[SOGGA] orthorhombic Ni3O2 [No. 63] (remark: doubtful): average volume per atom = 9.6 A^3/atom
[TM] L12 Fe3Ge, +3% biaxial strain in the (001) plane: average volume per atom = 11.8 A^3/atom; vs expt.: unstrained Fe3Ge (P63/mmc): volume = 12.21 Å³/atom (diffraction)
[HSE06 hybrid DFT] tetragonal Cr2V5Zr [No. 139]: average volume per atom = 13.5 A^3/atom
[r2SCAN meta-GGA] orthorhombic Ni4CoFe2 [No. 44]: average volume per atom = 10.9 A^3/atom
[r2SCAN meta-GGA] tetragonal Al5Co4Pt [No. 83] (remark: doubtful): average volume per atom = 12.0 A^3/atom
[HSE06 hybrid DFT] Zr4Ir4Si3Ge [Pm], -3% uniaxial strain along [100]: average volume per atom = 15.8 A^3/atom
[r2SCAN meta-GGA] Zr2CrAg [P4/mmm], +2% biaxial strain in the (001) plane: average volume per atom = 18.7 A^3/atom
[PET-OMAD-S (machine-learned potential)] rhombohedral SnY4Mg3 [No. 166], -1.6% uniaxial strain along [11-20]: average volume per atom = 25.8 A^3/atom